* Si2 Ti2 Zr1 in P4/mbm, uniaxially strained by -3% along [001]: WC calculated band gap 0.00 eV
* Fe3Co2Ni7 in C2, -1% biaxial strain in the (001) plane: mBEEF calculated band gap 0.00 eV
* B1 Dy1 P1 Ru2 in Cmcm: HISS calculated band gap 0.00 eV
* Ca1 Ga2 O6 Si1 in Cc: DFT (r2SCAN) calculated band gap 4.10 eV
* Pb9Sb8S21 in C2/c, +3.38% shear strain between [100] and [010]: DD-RSH-CAM calculated band gap 2.14 eV [expt.: unstrained Pb9Sb8S21 (semseyite, C2/c): band gap 1.5 eV]
* Mn1 Se1 in P-3m1: LDA+U calculated band gap 1.80 eV [expt.: Mn1 Se1 (NaCl type, Fm-3m): band gap 2.5 eV]
* Fe1 Nb1 O6 Sr2 in C2/m, uniaxially strained by -1.2% along [010]: AM05+U+SOC (remark: not the ground state) calculated band gap 1.45 eV [expt.: unstrained Fe1 Nb1 O6 Sr2 (cubic double perovskite, Fm-3m): band gap 2.06 eV]
* K3InF6 in I4/m: PBEsol+D3(BJ) calculated band gap 5.47 eV
* Al2 Li1 O6 Ta1 in R-3: SCAN calculated band gap 4.79 eV
* Be1 Cu2 Pb1 Se4 in Ama2, strained +3% in shear between [010] and [001]: DFT (r2SCAN) calculated band gap 0.00 eV
* zircon GdVO4: hybrid DFT (HSE06) calculated band gap 4.44 eV
* Ge1 Se1 Sn2 Te2 in P3m1, under biaxial strain of -3% in the (0001) plane: DFT (r2SCAN) calculated band gap 0.00 eV
* trigonal K2GeF6, +2.4% (0001) biaxial strain, out-of-plane dimension fixed: HSE06@PBE calculated band gap 8.32 eV
* Cd2La3YO8 in Amm2: DD-r²SCANH calculated band gap 2.56 eV
* Au1 In2 Ti3 in P4/mmm, under biaxial strain of +3% in the (001) plane: DFT-LDA calculated band gap 0.00 eV
* Nb1 Ni3 in Pmmn, uniaxially strained by -3% along [100]: hybrid DFT (HSE06) calculated band gap 0.00 eV
* Hf1 S4 Se2 Ti2 in P-3m1: HSEsol calculated band gap 0.41 eV
* Hg1 Mn1 Zn3 Zr1 in R3m, uniaxially strained by +2.4% along [0001]: hybrid DFT (HSE06) calculated band gap 0.00 eV
* B2 Ba1 Ga2 O7 in R32: DFT (r2SCAN) calculated band gap 4.50 eV
* Au5 Pd1 in P4/mmm: HISS calculated band gap 0.00 eV
* In3AsSb2 in P-3m1, +0.8% uniaxial strain along [0001]: hybrid DFT (HSE06) calculated band gap 0.00 eV
* Pt2NiPdTe8 in P-1: HSE12 calculated band gap 0.00 eV
* beta-InSe, strained +3.6% in shear between [1-100] and [11-20]: GW (G0W0 from PBE) calculated band gap 1.21 eV [expt.: InSe (P63/mmc): band gap 1.34 eV (as the energy of the lowest free exciton, at 17 K, by optical absorption, on a single crystal)]
* VPd3 in Pm-3m, +4.5% uniaxial strain along [001], other dimensions held: r²SCAN+SOC calculated band gap 0.00 eV